With PET-MAD-S 1.6 (machine-learned potential), we obtain for CuTlSSe (space group Pmm2) a bulk modulus of 62 GPa.

Calculations on Rb2BiNbO6 (space group Fm-3m) with PET-OMAD-S (machine-learned potential) yield a bulk modulus of 137 GPa.

With PBE, we obtain for Cd₃MgS₃Se (space group P3m1) a bulk modulus of 52 GPa.

With PBEsol, we obtain for LaIn₃ (space group Pm3̄m) a bulk modulus of 59 GPa.

With r2SCAN, we obtain for CaB6 (space group Pm-3m) (on the lattice of YB6) a bulk modulus of 175 GPa. Experimentally, unstrained CaB6 (Pm-3m) has a bulk modulus of 170 GPa (powder, synchrotron XRD in a diamond anvil cell at room temperature).

Calculations on CsScPBr (space group R3m) with MACE-MPA-0 (machine-learned potential) yield a bulk modulus of 32 GPa.

With SevenNet-l3i5 (machine-learned potential), we obtain for ZrSnS₄ (space group Pc) a bulk modulus of 52 GPa.

Calculations on BaCa₂S₃ (space group P3̄m1) with PET-OMat-S (machine-learned potential) yield a bulk modulus of 50 GPa.

Calculations on HgGeSb₂ (space group R3m) with MACE-MPA-0 (machine-learned potential) yield a bulk modulus of 41 GPa.

With SevenNet-l3i5 (machine-learned potential), we obtain for Ta2Cr2TiC5 (space group I4/mmm) a bulk modulus of 265 GPa.

With PBEsol, we obtain for cubic Ti₂C a bulk modulus of 150 GPa.

With PET-OMat-S (machine-learned potential), we obtain for MnVO₄ (space group Cmmm) a bulk modulus of 203 GPa.